compound, space group, system, expt., functional, mean atomic volume [Å³/atom]
Rh, -, under 3 GPa, Rh (Fm-3m) at ambient pressure: volume = 13.75 Å³/atom (diffraction), LDA, 13
C15 HfZn₂, "Fd3̄m, #227", -, volume = 16.34 Å³/atom (diffraction), WC, 16
CuGaS₂, "P6₃/mmc, #194", -, CuGaS2 (I-42d): volume = 18.75 Å³/atom (diffraction), MS2, 19
CdTe, P63/mmc, -, CdTe (F-43m): volume = 34.01 Å³/atom (diffraction), LDA, 27
TiPdGe, "P6̄2m, #189", "ε_[112̄0] = -1%, uniaxial", "unstrained TiPdGe (P-62m): volume = 15.52 Å³/atom (293 K, diffraction)", CHGNet 0.3.0 (machine-learned potential), 16
ordered Pd₂Ge₀.₅Si₀.₅, "P6̄m2, #187", -, -, PET-MAD-S 1.6 (machine-learned potential), 14
zinc-blende MgO, -, -, MgO (Fm-3m): volume = 9.33 Å³/atom (diffraction), GGA-PBE, 13
ordered In₀.₄Ga₀.₆P, "R3m, #160", -, -, MACE-MPA-0 (machine-learned potential), 23
InB₃N₃P, "Pmm2, #25", -, -, PET-OMat-S+D3(BJ) (machine-learned potential), 13
anatase-type ZrO₂, "I4₁/amd, #141", -, ZrO2 (P21/c): volume = 11.88 Å³/atom (diffraction), WC, 14
W₆NiZn, "Pm3̄, #200", -, -, GGA-PBE, 15
Sn6SSe3Te2, Pm, -, -, LDA, 27
Ti2Pt3Se10, P-3m1, -1.2% biaxial strain in the (0001) plane, -, GFN1-xTB (tight binding), 19
CdSiAsCl, P3m1, at 2 GPa, -, rev-vdW-DF2, 24
Hf₂WTiO₈, "C2/m, #12", +1.6% (010) biaxial strain, -, GGA-PBE, 12
Nb3WMo3, R3m, +3% biaxial strain in the (0001) plane, -, r²SCAN, 18